Simulation summary

Within DFT-r2SCAN, Ag2Cr3Hf4Si3O24 (R32, no. 155) is found to have a ΔHf of -2.6 eV/atom.
Within DFT-r2SCAN, ScV(BO3)2 (R-3, no. 148) (temperature: 300) is found to have a fractional four-phonon contribution to the inverse lifetime of heat-carrying phonons at 300 K from Boltzmann transport theory at the r2SCAN level of 3.7 %, a r2SCAN BTE mean free path Λ50 at 50% thermal conductivity accumulation at 300 K of 35.8 nm and a ratio of lattice thermal conductivity to coefficient of linear thermal expansion at 300 K (r2SCAN) of 3.85 MW/m.
KMnCrO4F (Pna21, no. 33) was studied in DFT-r2SCAN, where its G-modulus equals 26 GPa and its E-modulus equals 63 GPa.
Mo3N2 (R-3m) (spin-orbit: if heavy) was studied in DFT-r2SCAN, where its r2SCAN resistivity of a square wire of width 8 nm at 300 K, including any spin-orbit correction equals 38.1 μΩ·cm.
Within DFT-r2SCAN, the (310) surface of Dy12Pb4B3C (Im-3m) is found to have a surface formation energy of 1.3 J/m^2.
When GeS (Pnma) is measured, the smallest direct gap is 1.7 eV (single crystal, 20 K, photoreflectance). Within G₀W₀@HSE06, GeS (Cmcm, no. 63) (start: HSE06) is found to have a lowest direct HSE06+G0W0 bandgap of 1.13 eV and a difference between the lowest direct and fundamental band gaps (E_dir − Eg) from G₀W₀ on top of HSE06 of 0.12 eV.
Within DFT-HSE06, LiBAs (P-3m1, no. 164) is found to have a calculated energy gap of 0.8 eV.
strontium yttrium telluride (SrY3Te4) (I4/mmm, no. 139) was studied in r²SCAN+rVV10, where its min. plasma freq. over all directions equals 2.94 eV, its maximum directional plasma frequency ωp,max equals 4.94 eV, its plasma frequency along the a axis equals 4.94 eV, its plasma frequency along the b axis equals 4.94 eV, its c-axis plasma frequency equals 2.94 eV and its vF (rms) equals 6.92 10⁵ m/s.
IrSbTe (P213, no. 198) was studied in DFT-r2SCAN, where its calculated energy gap equals 0.9 eV.
a Sc3B3N(0001) slab (R-3m, no. 166) was studied in DFT-PBEsol, where its work function φ equals 4.5 eV.
Within DFT-r2SCAN, HfTaW3Re intermetallic (R3m, no. 160) is found to have a K0 of 262 GPa.
Within DFT-r2SCAN, the (001) face of hafnium silicide (HfSi2) (Fddd, no. 70) is found to have a surface formation energy of 1.9 J/m^2.